trigonal Mg6S4SeTe (P3m1, No. 156)
functional: PET-MAD-S 1.6 (machine-learned potential)
Voigt–Reuss–Hill shear modulus: 19.07 GPa
E_Hill: 50.90 GPa
elastic modulus C11: 78.13 GPa
elastic modulus C12: 41.67 GPa
elastic modulus C13: 33.37 GPa
elastic modulus C33: 88.51 GPa

orthorhombic Pt3Zn3AlGe (Amm2, No. 38), keeping the Pt3Zn3AlSn lattice
functional: PBE
electronic DOS in a window of about ±0.2 eV centered on the Fermi energy: 0.353 states/eV per atom

orthorhombic W2MoSi6 (C222, No. 21), ε_biax = +1.5% in the (001) plane, all other strains zero
functional: MACE-MPA-0 (machine-learned potential)
elastic strain energy: 12.13 meV per atom
mean in-plane normal stress in the tension-positive convention: 9.147 GPa

rhombohedral NaLiClBr (R3m, No. 160)
functional: LDA
cell volume per atom: 19.7 A^3/atom

NiFe (C2/m), +1.5% biaxial strain in the (100) plane
functional: PBE
cell volume per atom: 11.6 A^3/atom
observed: unstrained NiFe (P4/mmm): volume 11.49 Å³/atom (diffraction)

PbTiN2 (P4/nmm), -2.4% biaxial strain in the (100) plane
functional: PET-OMAD-S (machine-learned potential)
cell volume per atom: 13.6 A^3/atom

orthorhombic Ta3Al5 (Pmmm, No. 47)
functional: PBE
a-axis lattice constant: 3.876 Å
unit-cell parameter b: 4.077 Å
cell parameter along the c axis: 8.309 Å
mass density: 8.569 g/cm^3
average nearest-neighbor distance: 2.775 Å
shortest center-to-vertex distance in the Al coordination polyhedron: 2.738 Å

orthorhombic AlGa5N6 (Amm2, No. 38), pressure: 1 GPa
functional: rev-vdW-DF2
a-axis lattice constant: 5.904 Å
unit-cell parameter b: 3.204 Å
cell parameter along the c axis: 16.64 Å
mass density: 4.849 g/cm^3
average nearest-neighbor distance: 1.845 Å
avg. NN distance at the Ga site (3 neighbors): 1.855 Å

Sr2RuSnO6 (I4/m), -2.4% uniaxial strain along [100]
functional: vdW-DF-C09
remark: not the ground state
electronic DOS in a window of about ±0.2 eV centered on the Fermi energy: 0.483 states/eV per atom
spin polarization P close to the Fermi level: -99.14 %
max. atomic spin moment m_s: 1.344 μ_B

trigonal GeBi4Te7 (P-3m1, No. 164), pressure: 6 GPa
functional: rVV10
ΔV/V_0: -11.22 %

trigonal Mo4S3Se3Te2 (P3m1, No. 156), (0001) biaxial strain, ε = +2.4%
functional: PET-OMat-S+D3(BJ) (machine-learned potential)
elastic strain energy: 14.90 meV per atom
mean in-plane normal stress in the tension-positive convention: 4.847 GPa

B2NP (Cm)
functional: GFN1-xTB (tight binding)
reciprocal of the direction-averaged inverse hole effective mass: 0.475 m_0
Voigt–Reuss–Hill shear modulus: 177.0 GPa
E_Hill: 421.4 GPa
Poisson's ratio from the Hill-averaged bulk and shear moduli: 0.190
Vickers hardness (empirical model): 26.73 GPa